CrTi6C4Al (P-6m2, no. 187) / PBE / density of states within about 0.4 eV of the Fermi level 0.445 states/eV per atom / spin polarisation near the Fermi level 5.97 % / largest spin moment on one atom 2.519 μB
strontium hexaboride (Pm-3m, no. 221) / PET-OMAD-S (machine-learned potential) / lowest optical phonon at the zone centre (negative if imaginary) 210.3 cm⁻¹
BaSr2Hf3O9 (P-3m1) / LDA+U / mean electron mass 0.45 m_e
hcp gold (P63/mmc, no. 194) / EAM (force field) / volume 17.0 Å³/atom; vs measured: volume 17.77 Å³/atom (diffraction)
In3Pd (Pm-3m, no. 221) / PBEsol (remark: doubtful) / density of states within about 0.2 eV of the Fermi level 0.344 states/eV per atom / mean Fermi velocity 10.89 10⁵ m/s
Be3HgS2Se2 (Pmm2, no. 25), +2% (010) biaxial strain / r2SCAN+SOC / mean electron mass 0.28 m_e
hafnium silicate (I41md, no. 109), at 20 GPa / LDA / calculated band gap 3.27 eV; vs measured: HfSiO4 (amorphous) at ambient pressure: band gap 6.0 eV
Pt3Mn (P4/mmm, no. 123) / PBE (remark: not the ground state) / net moment 0.00 μB/atom; vs measured: Pt3Mn (Cu3Au type, Pm-3m): saturation moment per atom 1.03 μB (77 K)